Calculated properties

| Compound | Symmetry | System | experiment | Theory | Remark | Volume [Å^3/atom] |
|---|---|---|---|---|---|---|
| VMoN₂ | P3̄m1 | (0001) plane strained biaxially by +3% | - | WC | - | 9.6 |
| In₂AlAs₂Sb | P3m1 | under an applied pressure of 4 GPa | - | SevenNet-0 (machine-learned potential) | - | 27.6 |
| TiSe₂ | P4₂/nmc | under an applied pressure of 2 GPa | TiSe2 (P-3m1) at ambient pressure: volume 21.60 Å³/atom (diffraction) | r2SCAN meta-GGA | - | 20.9 |
| GdReO₄Cl | P1̄ | - | - | PBE+U | - | 18.4 |
| Tl₂SnCl₆ | Fm3̄m | (001) plane strained biaxially by -3.6% | unstrained Tl2SnCl6 (Fm-3m): volume 27.53 Å³/atom (diffraction) | DFT (PBEsol) | - | 25.8 |
| PbCoF₄ | I4/mcm | - | - | PBE+U | - | 15.5 |
| Pb₄SnS₅ | I4/mmm | under an applied pressure of 8 GPa | - | SevenNet-0 (machine-learned potential) | - | 23.6 |
| HfPtSi | Pnma | - | volume 15.91 Å³/atom (diffraction) | DFT (PBEsol) | - | 15.8 |
| MgCd₂Te₃ | Immm | - | - | DFT (PBEsol) | - | 26.7 |
| ordered ZnS₀.₅Se₀.₅ | Pmn2₁ | (010) plane strained biaxially by +0.8% | - | Stillinger-Weber (force field) | - | 21.6 |
| Ti₂MoN₃ | I4/mmm | under an applied pressure of 12 GPa | - | PET-MAD-S 1.6 (machine-learned potential) | - | 9.3 |
| Ge3Si | Cm | - | - | PET-MAD-S 1.6 (machine-learned potential) | - | 22.1 |
| MnTe | Cmcm | uniaxial strain ε = +1.2% along [010] | unstrained MnTe (P63/mmc): volume 26.62 Å³/atom (diffraction) | MACE-MPA-0 (machine-learned potential) | doubtful: it relaxed to a cell whose proportions differ from the given one's by over 8% | 24.0 |
| Au₂Ag₃Pd₃In₂ | Pm | Pm configuration, 67% heteroatomic pairs | - | PET-OMAD-S (machine-learned potential) | - | 17.0 |
| Ge11Si | P3m1 | - | - | DFT-LDA | - | 22.1 |
| CaCu5-type LaCo₅ | - | - | volume 14.96 Å³/atom (diffraction) | r2SCAN meta-GGA | - | 14.7 |